When ordered Mg0.5Zn0.5S (space group No. 156) (+2.4% equibiaxial strain in (0001), other strain components zero) is calculated with r2SCAN, the calculated minimum direct band gap is 2.810 eV. When AuLiH2 (space group No. 166) (uniaxial strain ∥ [11-20]: -1%) is calculated with r2SCAN, the calculated minimum direct band gap is 0.891 eV. When HgCd2Mg2Te5 (space group No. 160) is calculated with HISS+SOC, the calculated minimum direct band gap is 1.253 eV. When Y2MgTe4 (space group No. 166) is calculated with DD-RSH-CAM, the calculated minimum direct band gap is 2.848 eV. We ran LMBJ on elpasolite AlLiK2H6 and found that its calculated minimum direct band gap is 5.220 eV. When Ag3As11 (space group No. 8) (+2% equibiaxial strain in (001), other strain components zero) is calculated with HSE06, the calculated minimum direct band gap is 1.294 eV and the energy relative to the unstrained structure is 5.341 meV per atom. We ran CAM-B3LYP on Bi2Te3 (space group P21/m) and found that its calculated minimum direct band gap is 3.499 eV. In the lab, Bi2Te3 (R-3m) shows a smallest direct gap of 0.18 eV. We ran HISS on HfSn2SiO8 (space group No. 35) and found that its calculated minimum direct band gap is 4.969 eV. We ran LDA on Al3NP2 (space group No. 156) (remark: doubtful: the gap is so narrow that the bands may be crossed or inverted) and found that its calculated minimum direct band gap is 0.069 eV. We ran mTASK on BiScS3 (space group No. 161) (uniaxial strain ∥ [1-100]: -0.8%) and found that its calculated minimum direct band gap is 2.671 eV. We ran r2SCAN on Ga5InP3As3 (space group No. 156) and found that its calculated minimum direct band gap is 0.671 eV. When GaInCdSe2Te2 (space group No. 5) (at a pressure of 4 GPa) is calculated with SOGGA11, the calculated minimum direct band gap is 1.480 eV. When AlCuSe2 (space group No. 194) is calculated with HSE06, the calculated minimum direct band gap is 2.149 eV. Measurements on AlCuSe2 (chalcopyrite, I-42d) find a band gap of 2.71 eV. When RbSbTe2 (space group No. 166) is calculated with HSE06, the calculated minimum direct band gap is 1.627 eV. We ran HISS on Hg4MgSeTe4 (space group No. 44) and found that its calculated minimum direct band gap is 0.653 eV. When rock-salt BeO is calculated with WC, the calculated minimum direct band gap is 8.394 eV. Experiment gives BeO (wurtzite, P63mc) a band gap of 10.6 eV. When MgSrBaB2S6 (space group No. 8) (+2% equibiaxial strain in (100), other strain components zero) is calculated with r2SCAN, the calculated minimum direct band gap is 2.169 eV. When MgRuO4 (space group Pnc2) is calculated with HSE06 (remark: doubtful: it relaxed to a cell whose proportions differ from the given one's by over 8%), the calculated minimum direct band gap is 1.097 eV, the arithmetic mean of the Voigt and Reuss shear moduli is 66.11 GPa, the E_VRH is 169.4 GPa, the Poisson's ratio ν_H in the Hill approximation is 0.281, the polycrystalline longitudinal elastic wave velocity v_l is 6.644 km s⁻¹ and the speed of sound (shear waves, polycrystal) is 3.664 km s⁻¹. When K2RbP (space group No. 225) is calculated with DD-RSH-CAM, the calculated minimum direct band gap is 1.824 eV. We ran HSE06 on SnPbTe2 (space group No. 160) (uniaxial strain ∥ [1-100]: -2.4%) and found that its calculated minimum direct band gap is 1.330 eV, its energy relative to the unstrained structure is 2.354 meV per atom and its uniaxial normal stress (compression negative) is -0.888 GPa. When PtTi2HfS8 (space group No. 12) is calculated with HSE06, the calculated minimum direct band gap is 1.080 eV and the reciprocal of the direction-averaged inverse hole effective mass is 0.469 mₑ. When Mg2RbCsP2 (space group No. 99) is calculated with vdW-DF3-opt2, the calculated minimum direct band gap is 1.525 eV. When ScAlN2 (space group R3m) (+1% biaxial strain in the (0001) plane) is calculated with LDA, the calculated minimum direct band gap is 3.076 eV. We ran WC on LaSbO4 (space group No. 15) and found that its calculated minimum direct band gap is 2.484 eV.